Simulation summary

We ran r²SCAN on LaAuZn2Si (space group Imm2) (+1.2% uniaxial strain along [100]) and found that its first-shell Au bond distance (max.) is 2.618 Å and its average lateral strain is -0.352 %.
We ran SOGGA11 on gamma′-TiCo3 and found that its N(E) within ~0.2 eV of EF is 1.322 states/eV per atom, its Fermi velocity averaged over the Fermi surface is 2.125 10⁵ m/s, its spin polarization ratio near the Fermi energy is -66.31 % and its highest spin magnetic moment among all atomic sites is 1.068 Bohr magnetons.
When Cu2CdSiS4 (space group Pmn21) (at 5 GPa) is calculated with HSE12, the onset of the high-absorption region (α ≥ 10/μm) is 4.324 eV, the reflectivity R(λ = 589 nm) is 18.83 %, the real part of the complex refractive index at 589 nm is 2.533, the k at 589 nm is 0.000, the real part of the complex refractive index at 193 nm is 2.587 and the k at 193 nm is 1.276.
We ran MS0 on the La-Y-Al compound LaYAl2 (space group Fm-3m) and found that its volume per atom is 25.0 A^3/atom.
When orthorhombic-I zirconium(IV) oxide is calculated with rigid-ion Morse (force field), the volume per atom is 11.4 A^3/atom. Experimentally, ZrO2 (P21/c) has a volume of 11.70 Å³/atom (diffraction).
We ran GGA-PBEsol on CuAg3Cd2Ge2S2Te6 (space group P1) (at 4 gigapascals) (remark: doubtful: this method may have relaxed the cell to another structure than the given one) and found that its harmonic mean of the directional hole effective masses is 0.232 m0.
When lanthanum scandium oxide (space group Imma) is calculated with GGA-PBEsol, the calculated Eg is 3.96 eV. In the lab, LaScO3 (Pnma) shows a band gap of 6.0 eV (onset of optical conductivity).
When Ni5AgSe (nickel silver selenide) (space group P4/mmm) is calculated with r²SCAN, the N(E) within ~0.2 eV of EF is 0.994 states/eV per atom.
We ran r²SCAN on CoPtPdSi3 (cobalt platinum palladium silicide) (space group P4mm) (at 15 gigapascals) and found that its volume per atom is 12.1 A^3/atom.
We ran SevenNet-0 (machine-learned potential) on Ga4NAs3 (space group Cm) and found that its volume per atom is 20.7 A^3/atom.
We ran HSE on CsInBiH (cesium indium bismuth hydride) (space group P3m1) (+1% isotropic strain within the (0001) plane) and found that its median of the optical transition energies is 3.239 eV, its ΔE vs. the undeformed cell is 1.024 meV/atom and its ⟨σ∥⟩ (tension positive) is 0.548 GPa.
We ran PET-OMat-S (machine-learned potential) on Nb3Hf3GeSi2 (space group P-62m) (remark: without LO-TO splitting) and found that its highest phonon wavenumber at q = 0 (without LO–TO splitting) is 369 cm-1.